Computed values

[r²SCAN] eta-Ta2N3: density = 13.49 g/cm³, energy above competing phases = 55 meV/atom, cohesive energy = 7.29 eV/atom, states at Fermi level = 0.26 per eV per atom
[r²SCAN] Ba5Bi2O9Cl2 (R-3m): magnetic moment = 0.00 μB per atom
[r²SCAN] Ni3GeBiS2 (R-3m): formation energy = -0.27 eV per atom
[HSE] PtIn2I8 (C2/m): calculated band gap = 2.50 eV
[r2SCAN+rVV10] BaSrHg2O4 (C2/m): magnetic moment = 0.00 μB per atom
[r²SCAN] Cu4ThO8 (I4/mmm): formation energy = -1.24 eV per atom
[r2SCAN+U] LiFe2WO6 (Fdd2): density = 6.14 g/cm³, energy above competing phases = 102 meV/atom
[r2SCAN+rVV10] Sr3Fe2O5Cl2 (I4/mmm): largest atomic moment = 3.59 μB, magnetisation = 0.00 T; vs expt.: ordered moment = 4.4 μB (for Fe, at a low temperature, by neutron diffraction, on a powder)
[GGA-PBE] Ta5B3 (I4/mcm): density = 14.65 g/cm³, energy above competing phases = 113 meV/atom, cohesive energy = 7.95 eV/atom, states at Fermi level = 0.59 per eV per atom
[r2SCAN+U] Mn3HF5 (I41md): magnetic moment = 0.00 μB per atom
[r2SCANh] thallium indium sulfide (Cmc21): magnetic moment = 0.00 μB per atom
[r2SCANh] K3Sb2(NO3)2F7 (C2/m): magnetic moment = 0.00 μB per atom
[r2SCAN+U] Ba2MnGaO5 (Imma): formation energy = -2.56 eV per atom
[GGA-PBE] trirutile iron(III) tellurate: volume = 11.1 Å³ per atom; vs expt.: volume = 10.69 Å³/atom (diffraction)
[r2SCAN+rVV10] CaCu5-type YNi5: volume = 13.1 Å³ per atom; vs expt.: volume = 13.58 Å³/atom (diffraction)
[HSE] BaNiC2 (P4/nmm): calculated least direct gap = 0.88 eV
[HSE] Cs2MoSe4 (I41/a): calculated band gap = 2.44 eV
[r2SCAN+U] MnCrO4 (Pc): largest atomic moment = 2.68 μB, magnetisation = 0.95 T, lead of parallel spins over the best other order = 13.1 meV per magnetic atom; vs expt.: Mn0.5Cr0.5O2 (alloy, orthorhombically distorted rutile, CaCl2 type, Pnnm): saturation moment per atom = 0.107 μB
[r2SCAN+D4] YCuS2 (Pnma): magnetic moment = 0.00 μB per atom
[r²SCAN] LiCeIrSi2 (P4/nmm): formation energy = -0.84 eV per atom
[HSE] disilver carbonate (C2/m): calculated least direct gap = 2.63 eV
[r²SCAN] ZnAl3ZrN5 (P3m1): density = 4.48 g/cm³, energy above competing phases = 162 meV/atom, cohesive energy = 5.45 eV/atom
[r2SCAN+rVV10] RbP4N7 (Pnma): magnetic moment = 0.00 μB per atom
[HSE06+D3] TlSn2I5 (I4/mcm): calculated least direct gap = 1.93 eV, density = 6.45 g/cm³, energy above competing phases = -11 meV/atom; vs expt.: density = 6.1 g/cm³